Simulation summary

* NbW$_{2}$MoS$_{8}$ [Pmm2, orthorhombic], $\mathrm{Fe_{W}}$ (site 2 of 2), site fraction 1/4: GGA-PBEsol D(E) averaged from about 0.4 eV below to about 0.4 eV above E$_{F}$ 0.455 states/eV per atom, total spin magnetic moment of the cell 0.000 Bohr magnetons, maximum spin magnetic moment on a single atom 0.000 Bohr magnetons
* La$_{3}$GeS$_{2}$ [Immm, orthorhombic], (1 0 0) slab, t$_{film}$ = 8.5 Å: r²SCAN E$_{vac}$ − E$_{F}$ 2.65 eV
* IrZnIn$_{2}$ [P6$_{3}$/mmc, hexagonal], (0001) slab, t$_{film}$ = 8.6 Å: HSE12 calculated E$_{g}$ 0.00 eV
* Au$_{5}$In [P4/mmm, tetragonal], $\mathrm{Ag_{Au}}$ (next to 9 Au and 1 In), site fraction 1/20: mBEEF (remark: doubtful: it includes the strain energy of another functional's geometry) energy of substitution -0.10 eV
* Ba$_{2}$AgAuAs$_{2}$ [P$\bar{6}$m2, hexagonal]: PET-OMat-S (machine-learned potential) second-order elastic constant C$_{44}$ 23.59 GPa, Hill-averaged Poisson ratio 0.257, longitudinal wave velocity of the polycrystalline aggregate 3.485 km s⁻¹, S-wave velocity of the polycrystalline material 1.992 km s⁻¹, Debye temperature derived from elastic moduli 215.9 K
* HfZrO [P3m1], (11-20) surface, 6.5 Å film: vdW-DF2 D(E) averaged from about 0.2 eV below to about 0.2 eV above E$_{F}$ 0.877 states/eV per atom
* Zr$_{4}$V$_{8}$W$_{4}$C$_{7}$N [Fmm2, orthorhombic]: HSE calculated E$_{g}$ 0.00 eV
* La$_{2}$PdCuGe$_{2}$ [P$\bar{6}$m2, hexagonal], $\mathrm{V_{Cu}}^{0}$, 24-atom simulation cell: HSE12 D(E) averaged from about 0.4 eV below to about 0.4 eV above E$_{F}$ 0.327 states/eV per atom
* V$_{5}$S$_{8}$ [C2/m, monoclinic]: optPBE-vdW maximum spin magnetic moment on a single atom 1.631 Bohr magnetons [lab value: ordered moment 1.5 μB (for V, neutron diffraction)]
* Cd7HgS6Se2 [P3m1], Bi substituting for Se (next to 4 Cd), 1 in 6: GAM (remark: doubtful: the moment doesn't fit the electron count, so bands are partly filled on this k-mesh) total spin magnetic moment of the cell 0.751 Bohr magnetons, maximum spin magnetic moment on a single atom 0.213 Bohr magnetons
* BaSr$_{3}$Sb$_{2}$O [I4mm, tetragonal], (1 0 0) slab, t$_{film}$ = 5.0 Å: GGA-PBEsol surface energy σ 0.59 J/m^2
* Pb$_{6}$SSe$_{2}$Te$_{3}$ [P1, triclinic], $\mathrm{Bi_{Te}}$ (site 2 of 3), site fraction 1/6: GGA-PBEsol energy of substitution 1.41 eV
* Ag$_{2}$CdSnSe$_{4}$ [Pm, monoclinic], $\mathrm{Al_{Cd}}$, site fraction 1/4: HSE calculated highest occupied to lowest unoccupied eigenvalue gap 0.000 eV
* CaH$_{2}$F$_{4}$ [Fddd, orthorhombic], (0 1 0) slab, t$_{film}$ = 12.6 Å: PET-MAD-S 1.6 (machine-learned potential) surface energy σ 0.49 J/m^2
* MgSc$_{4}$Ag$_{5}$ [P4/mmm, tetragonal]: HSE D(E) averaged from about 0.2 eV below to about 0.2 eV above E$_{F}$ 0.568 states/eV per atom
* W$_{8}$Ru [I4/mmm, tetragonal], (1 0 0) slab, t$_{film}$ = 9.4 Å: DFT-LDA D(E) averaged from about 0.2 eV below to about 0.2 eV above E$_{F}$ 0.940 states/eV per atom